PET-OMAD-S (machine-learned potential) predicts that L12 zirconium trialuminide (Pm-3m) has a shear modulus (VRH average) of 58.13 GPa, an E_VRH of 145.0 GPa, an elastic stiffness coefficient c11 of 154.5 GPa, an elastic stiffness coefficient c12 of 65.89 GPa, an elastic stiffness coefficient c44 of 69.73 GPa and a ν_H of 0.247. Experiment gives ZrAl3 (I4/mmm) a Young's modulus of 200 GPa (295 K, Berkovich nanoindentation) and a Poisson's ratio of 0.19 (single crystal).
r2SCAN+D3(BJ) gives ordered LaPtI0.5Br0.5 (C2/m) (remark: doubtful) a hole effective mass m_h* harmonically averaged over directions of 0.904 m_e.